Simulation summary

Ge1 Sb4 Sn1 Te8 [C2/m, monoclinic] by HSE06@PBE (remark: doubtful: the step to a band edge, which was taken from another method's bands, may not hold here) → calculated energy band gap 0.29 eV
hexagonal diamond (carbon), (0001) surface plane, H-passivated thin film, t = 8.3 Å by PBE+D3 → ionization potential (IP) 3.25 eV
HfZrMo2Si2 (hafnium zirconium molybdenum silicide) [Pmc21, orthorhombic], neutral Hf vacancy, pure-element reservoirs, 24-atom supercell by PBEsol → E_f 4.19 eV
YPtGa3 intermetallic [I-4m2, tetragonal] by PBEsol → DOS within ~0.2 eV of EF 0.425 states/eV per atom
HfTi2VO8 (hafnium titanium vanadium oxide) [P2, monoclinic], Sb substitutional on Hf, site fraction 1/4 by PBEsol → energy of substitution 6.43 eV
corundum V2O3 [R-3c], F substituting for O, 1 in 24 by AM05 → DOS within ~0.4 eV of EF 0.567 states/eV per atom, near-EF spin polarization 17.35 %, total spin magnetic moment of the cell 17.35 μ_B, highest spin moment of any atom 1.215 μ_B
molybdenum(IV) telluride, Se substitutional on Te in a sheet, site fraction 1/24 by PBEsol → CBM depth below vacuum 3.75 eV
BeZnO2 [I-42d], (110) surface, 7.6 Å film by HSE06@PBE → ionization potential (IP) 7.69 eV
Li1 Na1 Nb1 O6 Ta1 [R3, rhombohedral] by revPBE (remark: doubtful) → electron band mass 2.22 m_e
C3 N1 Ti4 [Pm-3m, cubic], Bi substitutional on Ti (next to 4 C and 2 N), site fraction 1/16 by PBEsol → energy of substitution 9.09 eV
Sc3InN4 (scandium indium nitride) [P4/mmm, tetragonal], (110) surface plane, 4.5 Å thick film by PBEsol → mean nearest-neighbour (NN) spacing 2.141 angstrom, film thickness (nucleus to nucleus) 2.387 angstrom, separation of the closest pair of atoms 2.100 angstrom
niobium monophosphide [I41md, tetragonal], (110) surface plane, 8.2 Å thick film by r²SCAN → ionization potential (IP) 3.95 eV
zinc telluride by PET-MAD-S 1.6 (machine-learned potential) → cell volume per atom 28.5 Å³/atom; vs observed: volume = 28.08 Å³/atom (diffraction)
sodium nitrite [Imm2, orthorhombic] by PBE+D3(BJ) → calculated energy band gap 2.45 eV; vs observed: optical gap = 3.22 eV (77 K, optical absorption onset)
Hf3Zr2TiN6 (hafnium zirconium titanium nitride) [P2/m, monoclinic] by LDA → DOS within ~0.4 eV of EF 0.326 states/eV per atom
As1 Ga2 In1 P2 [Cm, monoclinic] by SevenNet-l3i5 (machine-learned potential) → heat of formation -0.34 eV/atom
Hf2ZrSe6 (hafnium zirconium selenide) [P-31m, trigonal], two-dimensional crystal, number of layers: 4 by r2SCAN+D3(BJ)-ATM → ionization potential (IP) 5.90 eV
Mo1 S1 Se1 [P-3m1, trigonal], two-dimensional crystal, number of layers: 4 by PBE+D3(BJ) → ionization potential (IP) 4.57 eV
Bi1 Sb1 Te3 [P2/m, monoclinic] by SevenNet-l3i5+D3(BJ) (machine-learned potential) → lowest zone-center optical phonon frequency (negative if imaginary) 37.64 cm-1
TiTaAl6 [P4/mmm], neutral Ti vacancy, 32-atom cell by PBE → mean radial shift ⟨Δr⟩ of the defect's first neighbours (negative if inward) -0.012 angstrom, largest displacement magnitude among host-lattice atoms 0.118 angstrom
Ge1 Si1 W1 [I4mm, tetragonal], (100) surface plane, 4.9 Å thick film by PBE → surface energy σ 2.04 J/m²
B1 zinc monoxide, neutral Zn vacancy, supercell size: 32 atoms by r²SCAN → total spin magnetic moment of the cell 2 μ_B, highest spin moment of any atom 0.125 μ_B
alpha-germanium(II) selenide by HSE06 → calculated energy band gap 1.17 eV; vs observed: band gap = 1.2 eV (optical)
AuAlSe2 (gold aluminum selenide) [Pmn21, orthorhombic], two-dimensional crystal, 1L nanosheet by PBE+D3(BJ) (remark: doubtful) → ionization potential (IP) 5.18 eV
indium(II) selenide [Pnnm, orthorhombic] by PBEsol → maximum zone-centre phonon frequency ω_max of the modelled cell 223.0 cm-1
Ni2AuIn3 [Cmmm] by LDA → cell volume per atom 18.0 Å³/atom
gallium monoselenide, neutral Se-on-Ga antisite in a sheet, supercell size: 36 atoms by PBE → total spin magnetic moment of the cell 1 μ_B, highest spin moment of any atom 0.178 μ_B
C1 Hf2 N2 Zr1 [I4mm, tetragonal], (110) surface plane, 4.5 Å thick film by PBEsol → surface energy σ 1.89 J/m²
SrPtIn2 intermetallic [Cmcm, orthorhombic], (001) surface plane, 4.0 Å thick film by PBE → mean nearest-neighbour (NN) spacing 2.875 angstrom, film thickness (nucleus to nucleus) 3.147 angstrom, separation of the closest pair of atoms 2.821 angstrom
W4Se7S [R3m], sheet, 2 layers by r²SCAN (remark: doubtful) → CBM depth below vacuum 3.62 eV
β-carborundum, In substitutional on Si, site fraction 1/16 by r²SCAN (remark: doubtful) → energy of substitution 4.40 eV
C1 Ge1 Si2 [R3m, rhombohedral] by LDA (remark: doubtful) → DOS within ~0.4 eV of EF 0.261 states/eV per atom